Calculated properties

[HSE06 hybrid DFT] YRhPdZn [F-43m] (remark: without LO-TO splitting): highest Γ-point phonon frequency = 189 1/cm
[HSE12] CdMg3Se4 [Pmm2]: calculated energy band gap = 3.2 eV
[DFT (PBEsol)] BaSnN2 [P4/nmm]: lowest zone-center optical phonon frequency (negative if imaginary) = 79.29 1/cm
[DFT (PBEsol)] AgAl [P213]: lowest zone-center optical phonon frequency (negative if imaginary) = 56.31 1/cm
[r2SCAN meta-GGA] Cd8S6SeTe [R3m]: cell length a = 4.236 Å, lattice parameter c = 83.15 Å, calculated density = 5.006 g/cm3, average nearest-neighbour interatomic distance = 2.573 Å
[mBEEF] TaNbMoAu [F-43m]: mean density of states in a window of roughly ±0.2 eV centred on EF = 0.739 states/eV per atom, mean magnitude of the group velocity on the Fermi surface = 4.090 10⁵ m/s
[r2SCAN meta-GGA] gahnite (zinc aluminate): volume per atom = 9 Å³ per atom; vs measured: volume 9.46 Å³/atom (diffraction)
[HSE06 hybrid DFT] Sc2AlIn [Fm-3m]: heat of formation = -0.5 eV per atom
[DFT-LDA] Mg3ZnCd2Cl6 [C2/m] (remark: doubtful: it includes the strain energy of another functional's geometry): mixing energy relative to MgCdCl2 and MgZnCl2 in the R-3m structure = 0.365 meV/atom
[optB88-vdW] MgLa3Y2 [P4/mmm], +0.75% uniaxial strain along [110]: mean density of states in a window of roughly ±0.2 eV centred on EF = 1.459 states/eV per atom, elastic strain energy = 0.183 meV/atom, σ (uniaxial, tension positive) = 0.229 GPa
[r2SCAN meta-GGA] Ti3Si4C7 [R3m], -1% biaxial strain in the (10-10) plane: calculated energy band gap = 1.1 eV
[r2SCAN meta-GGA] PdGaO2 [R-3m]: heat of formation = -1.4 eV per atom